DFT results

r²SCAN gives LaFeAl3 [Pm-3m, no. 221] a volume of 19 A^3/atom. GGA-PBEsol predicts that Ca2Mn2SbAsH2 [P21/m, no. 11] (superlattice, 2/2 stacking) (remark: not the ground state) has a volume of 16 A^3/atom. optB88-vdW predicts that rock-salt CdTe [Fm-3m, no. 225] has a volume of 29 A^3/atom. In experiments on CdTe (F-43m), the volume is 34.01 Å³/atom (diffraction). GGA-PBEsol predicts that SrSb2 [P21/m] has a volume of 30 A^3/atom. GGA-PBEsol gives CaCdSi2O6 [P4/mmm, no. 123] (superlattice, 1/1 stacking) a volume of 9 A^3/atom. HSE gives Cs2CAs2 [C2/m, no. 12] a volume of 41 A^3/atom. rev-vdW-DF2 predicts that Ge4SeSTe2 [Pm] (2 + 2 superlattice) has a volume of 26 A^3/atom. PET-MAD-S 1.6 (machine-learned potential) gives ordered Hf0.25Zr0.25Ti0.5Ge2 [Pmm2, no. 25] (superlattice, 1/1 stacking) a volume of 17 A^3/atom.